Calculated properties

Ti2SiGeO8 [I-4m2], on the lattice of Sn2SiGeO8 by DFT (LDA) → calculated E_gap 2.28 eV
H [I4/mmm], at 2 GPa by HSE06+D3 (remark: doubtful: two programs disagree under rVV10) → calculated E_gap 9.68 eV [measured: H2 (P63/mmc) at ambient pressure: band gap 14.5 eV (vacuum-ultraviolet absorption)]
Ge4SSeTe2 [R3m] by HSE03 → calculated E_gap 0.44 eV
Mg3GaN [Pm-3m] by DFT-HSE06 → calculated E_gap 0.00 eV
Cs2SnH6 (cesium tin hydride) [P-3m1, No. 164] by r2SCANh → calculated E_gap 2.66 eV
HfNb2C3 (hafnium niobium carbide) [P-3m1, No. 164] by HISS+SOC → calculated E_gap 0.00 eV
SnMgSe2 (tin magnesium selenide) [P6_3mc, No. 186] by DFT (LDA) → calculated E_gap 0.79 eV
Co3Pt6NiPd2 [P-1] by DFT-PBEsol → calculated E_gap 0.00 eV
Lu4CS3 [I4/mmm, No. 139], on the lattice of Sc4CS3 by DFT-PBEsol → calculated E_gap 0.00 eV
Hf-Ti-Fe-Al compound HfTi2Fe3Al6 [Imm2, No. 44] by HISS → calculated E_gap 1.02 eV
Sn2Bi2Te2S3 [Cm, No. 8] by HISS → calculated E_gap 0.84 eV
ScGaO2Se [P4mm] by evGW@r2SCAN → calculated E_gap 3.36 eV